Computed values

Crystal & Space group & Case & Method & Remark & Result & experiment \\
\hline
TiIrCo4 & F-43m & - & DFT (PBEsol) & - & DOS within ~0.2 eV of E$_F$ 1.240 states/eV per atom; DOS spin polarization near E$_F$ -59.68 %; largest on-site spin moment 1.461 Bohr magnetons & - \\
BaYb2NiO5 & Immm & +1.5% uniaxial strain along [001] & HLE17 & 4f levels left out & computed band gap 1.07 eV & - \\
VInBaF$_6$ & P312, No. 149 & - & HSE06 hybrid DFT & - & computed band gap 3.57 eV & - \\
Zn3P2O8 & P-1 & -0.75% uniaxial strain along [010] & evGW0@PBEsol & - & computed band gap 6.16 eV & - \\
Cs2NaBi & P63/mmc & - & DFT-LDA & - & volume per atom 42.3 Å³/atom & - \\
PdP$_2$F$_{12}$ & P$\bar{1}$, No. 2 & - & r2SCAN+rVV10 & doubtful & conduction-band effective mass 6.16 m_e & - \\
C$_8$H$_7$NO$_2$ & P2$_1$, No. 4 & - & HSE06+D3(BJ) & - & computed band gap 3.42 eV & - \\
In$_2$Co$_2$Pd$_3$ & C2/m, No. 12 & - & DFT (PBEsol) & - & net magnetization 0.45 μB/atom & - \\
MgZnMo2O8 & P2 & - & DFT (PBEsol) & - & θ$_D$ from the mean sound velocity 435.9 K & - \\
LaAg2GeSb & P4/nmm & - & SCAN & doubtful & DOS within ~0.2 eV of E$_F$ 0.163 states/eV per atom & - \\
Ga$_3$In$_3$N$_3$PAs$_2$ & P1, No. 1 & at a pressure of 3 GPa & r2SCAN meta-GGA & - & longest N–neighbour distance in the first coordination sphere 2.367 Å; relative change in volume ΔV/V$_0$ -3.094 % & - \\
Mg$_4$NaBa$_3$ & P4/mmm, No. 123 & - & PET-MAD-S 1.6 (machine-learned potential) & - & VRH shear modulus G 8.18 GPa; Young's modulus (Voigt–Reuss–Hill average) 20.93 GPa; single-crystal elastic constant C11 20.25 GPa; single-crystal elastic constant C12 13.09 GPa; single-crystal elastic constant C13 12.63 GPa; single-crystal elastic constant C33 25.60 GPa & - \\
V$_4$N$_3$ & I4/mmm, No. 139 & - & PBEsol+DMFT & - & computed band gap 0.00 eV & - \\
Ir$_3$Ca$_2$As$_4$ & P4mm, No. 99 & uniaxial strain ∥ [001]: +1.5% & HSE06 hybrid DFT & doubtful & DOS within ~0.2 eV of E$_F$ 0.269 states/eV per atom & - \\
delafossite copper gallium oxide & - & - & B3LYP & - & computed smallest direct gap 4.098 eV & CuGaO2 (Pna21): band gap 1.47 eV (powder, diffuse reflectance absorption edge) \\
MgSr$_2$SO$_6$ & Fm$\bar{3}$m, No. 225 & - & SevenNet-0 (machine-learned potential) & - & VRH shear modulus G 76.37 GPa; Young's modulus (Voigt–Reuss–Hill average) 195.6 GPa; single-crystal elastic constant C11 215.9 GPa; single-crystal elastic constant C12 114.7 GPa; single-crystal elastic constant C44 100.7 GPa; Voigt-Reuss-Hill Poisson ratio ν$_{VRH}$ 0.280 & - \\
SnNa$_2$Cl$_4$ & Cmmm, No. 65 & constrained to the Na$_2$SnBr$_4$ lattice & DFT (PBEsol) & - & bulk modulus 8 GPa & - \\
B20 RuGe & P2$_1$3, No. 198 & uniaxial strain ∥ [001]: +1.5%, transverse dimensions constant & HSE06 hybrid DFT & doubtful & computed band gap 0.51 eV & unstrained RuGe (B20 cubic, P213): band gap 0.15 eV (ceramic, electrical resistivity) \\
Mg4SeSTe2 & Aem2 & - & HSE06 hybrid DFT & - & ΔE$_f$ -1.24 eV atom⁻¹ & - \\
Cu$_4$Ni$_5$Rh & P4/mmm, No. 123 & - & DFT-LDA & - & computed band gap 0.00 eV & - \\
antimony trisulfide & - & freestanding sheet, uniaxial ε = +1.6% along the shortest lattice translation & PBEsol+D3 & - & electron affinity χ 4.38 eV & - \\
In$_3$AgHf$_4$ & I4/mmm, No. 139 & - & r2SCAN meta-GGA & - & unit-cell parameter a 4.348 Å; cell parameter along the c axis 17.54 Å; ρ$_{calc}$ 11.68 g/cm³; mean distance to the closest neighbouring atom 3.067 Å; shortest Hf–neighbor distance in the first coordination shell 3.064 Å; longest Hf–neighbour distance in the first coordination sphere 3.113 Å & - \\
SnCo$_2$Fe & P4/mmm, No. 123 & - & DFT (PBEsol) & - & minimum optical phonon frequency ω$_{min}$ at the Γ point (imaginary modes negative) 113.4 cm-1 & - \\
ordered Hg$_{0.75}$Cd$_{0.25}$S & Amm2, No. 38 & - & SOGGA11 & - & volume per atom 28.5 Å³/atom & - \\